Calculated properties

## SeI3 (C2/m)
HSE results
calculated bandgap energy: 1.7 eV

## SrCd2As2 (P-3m1)
G0W0 with spin-orbit coupling results
calculated bandgap energy: 0.9 eV

## K2Sn2Se5 (C2/c)
HSE results
calculated bandgap energy: 1.7 eV

## Ba2CaP2 (P2_1/c)
HSE results
calculated bandgap energy: 2.2 eV

## Cs2SiH6 (Fm-3m)
r²SCAN results
calculated bandgap energy: 2.8 eV

## Fe6Ga2Al (C2/m)
r²SCAN results
calculated bandgap energy: 0.0 eV

## Ta3O8 (Pmma)
r2SCANh results
calculated bandgap energy: 0.0 eV

## CuCd2InSe4 (Cm)
HSE results
calculated bandgap energy: 0.7 eV
experiment: CuCd2InSe4 (alloy, F-43m): band gap = 1.05 eV